Computed values

formula; symmetry; system; functional; remark; net magnetic moment μ [μB/atom]; expt.
Co1 Fe1; R-3m; -; GGA-PBE; -; 2.07; Co1 Fe1 (CsCl type (B2), Pm-3m): saturation moment per atom 2.35 μB (atomically ordered)
L10 FeNi; P4/mmm; -; AM05; -; 1.57; Fe0.5Ni0.5 (alloy, Fm-3m): saturation moment per atom 1.69 μB (experimental value quoted from Swartzendruber et al.)
Fe1 Ga2 Te4; P-42m; at 3 GPa; GGA-PBEsol; -; 0.00; -
Ba1 Ge3 O9 V1; P-6c2; -; r²SCAN; -; 0.00; -
Li2VOF3; P41; -; PBE+U; -; 0.29; -
As2 Co1 Mn1 Na2; P-4m2; -0.8% biaxial strain in the (110) plane; GGA-PBEsol; doubtful; 0.23; -
Co6 Ge6 Mg1; P6/mmm; -; GGA-PBE; -; 0.00; -
Se2 V1; -; two-dimensional crystal; LDA; doubtful; 0.00; -
Cr2 Si1; P-3m1; -; GGA-PBE; doubtful; 0.63; -
B4 Mn3 W3; Amm2; +2% uniaxial strain along [001]; GGA-PBEsol; -; 0.49; -
S5 V2; Cmmm; -; GGA-PBEsol; -; 0.11; -
MnRhNiSn; F-43m; +3% biaxial strain in the (111) plane; revPBE; -; 1.10; unstrained MnRhNiSn (L2_1 Heusler, Fm-3m): saturation moment per atom 1.01 μB
C1 In2 S1 V1; P-6m2; -; r²SCAN; -; 0.18; -
Ni1 O3 Te1; Pnma; -; r²SCAN; -; 0.00; -
Co1 O4 Sr1 Y1; Cmmm; Amm2 order with 67% unlike pairs; vdW-DF-cx; -; 0.01; -
tetragonal Ruddlesden–Popper La4Ni3O10; -; -1.6% biaxial strain in the (001) plane; GGA-PBEsol; doubtful; 0.01; -